crystal, space group, system, theory, remark, result, measured
ScNi2Ga, Fm-3m, -, r2SCAN meta-GGA, -, shear modulus 56 GPa; Young's modulus 150 GPa, -
palmierite-type Sr3V2O8, -, -, r2SCAN meta-GGA, -, ρ_calc 4.48 g/cc; energy relative to the most stable decomposition products -90 meV/atom; E_coh 6.01 eV/atom, -
Sc3Sb2S, P-3m1, -, r2SCAN+rVV10, -, bulk modulus 81 GPa, -
VB2O4, C2/c, pH: 7, "a Pourbaix diagram (r2SCAN, with tabulated energies of ions and oxides)", -, "ΔG_pbx (pH 7, 1.23 V) 0.62 eV/atom; dissolved plus gaseous atom fraction on an O- and H-free basis (pH = 7, E = 1.23 V) 100 %; volume of O-bearing solid corrosion products normalized to the volume of material consumed (pH 7, 1.23 V) 0.0", -
CsMgBr3, P63/mmc, -, HSE06 hybrid DFT, -, computed smallest valence-to-conduction band separation at the same k-point 5.47 eV, -
LaGaBiSb(1 3 1) surface, C2221, -, r2SCAN+rVV10, -, E_surf 0.76 J/m^2, -
LaAu(0 1 0) surface, Cmcm, -, r2SCAN meta-GGA, -, E_surf 0.78 J/m^2, -
Ba8ScRh7F40, P-1, -, r2SCAN meta-GGA, -, ρ_calc 5.44 g/cc; energy relative to the most stable decomposition products 70 meV/atom; E_coh 4.68 eV/atom, -
PbMg3Zn12Te16, I-4m2, -, HSEsol, -, total magnetic moment per atom 0.00 μ_B/atom, -
Li2CuO2, C2/m, -, r2SCAN meta-GGA, -, volume per atom 9.1 Å³/atom, Li2CuO2 (Immm): volume 9.62 Å³/atom (diffraction)
SnVO4, Cmmm, -, HSE06 hybrid DFT, -, computed E_gap 2.76 eV, -
K2SnSe2, P21/c, -, r2SCAN+rVV10, -, volume per atom 33.8 Å³/atom, -
LiBC, P63/mmc, (0001) surface, r2SCAN meta-GGA, -, depth of the conduction band minimum below the vacuum level in semilocal DFT 0.57 eV; VBM depth below vacuum (semi-local functional) 1.65 eV, -
ZrMn2(10-10) surface, P63/mmc, -, r2SCAN meta-GGA, -, work function 3.76 eV, -
K3TaS4, Pnma, -, r2SCAN+rVV10, -, volume per atom 28.7 Å³/atom, "volume 29.71 Å³/atom (293 K, diffraction)"
antiperovskite Sc3InN, -, -, r2SCAN+rVV10, -, shear modulus 92 GPa; Young's modulus 217 GPa, -
ScFeB4, Pbam, -, r2SCAN meta-GGA, -, shear modulus 208 GPa; Young's modulus 484 GPa, -
Nb2VC2(1 3 1) surface, C2/c, -, r2SCAN meta-GGA, -, work function 3.92 eV, -
L21 Pd2TiIn, -, -, r2SCAN meta-GGA, -, shear modulus 30 GPa; Young's modulus 85 GPa, -
luzonite-type InGa3P4, -, -, r2SCAN meta-GGA, -, bulk modulus 82 GPa, -
Pt2SeS, P-4m2, -, DD-r2SCANH with spin-orbit coupling, -, offset of the lowest direct gap above the band gap computed with DD-r²SCANH 0.00 eV, -
half-Heusler ScAuSn, F-43m, compare: mixture, RPBE against the same mixture relaxed again, -, E_RPBE(compound) − E_RPBE(competing-phase mixture) -123 meV/atom, -
Fe5Ni6Ga, Immm, -, r2SCAN meta-GGA, -, total magnetic moment per atom 1.52 μ_B/atom, -
Lu2WO6, P2/c, -, r2SCAN meta-GGA, -, total magnetic moment per atom 0.00 μ_B/atom, -
molybdite (MoO3), -, -, r2SCAN meta-GGA, -, total magnetic moment per atom 0.00 μ_B/atom, -
D022 TiAl3, -, -, r2SCAN meta-GGA, -, bulk modulus 116 GPa, "bulk modulus 105.6 GPa (tI8, polycrystal, average of single-crystal constants)"
LiSr15Cu8Ir8O48, P1, -, r2SCAN+U, -, volume per atom 12.2 Å³/atom, -
Ce2Co3Ge5, Ibam, -, r2SCAN meta-GGA, the magnetic order is undecided, largest atom-resolved magnetic moment 1.16 Bohr magnetons; μ_0M 0.00 T; abs((N_↑ − N_↓)/(N_↑ + N_↓)) at E_F 56 %, -
Pb2La4I3, P-3m1, -, optB86b-vdW, -, total magnetic moment per atom 0.00 μ_B/atom, -
Lu2Cu2O5, Pna21, -, HSE06 hybrid DFT, -, formation enthalpy -2.35 eV/atom, -
Rb2Te3(2 1 0) surface, Pnma, -, r2SCAN+rVV10, -, E_surf 0.26 J/m^2, -
Gd7Pt2Te2(0 1 1) surface, Imm2, -, r2SCAN+rVV10, -, E_surf 0.89 J/m^2, -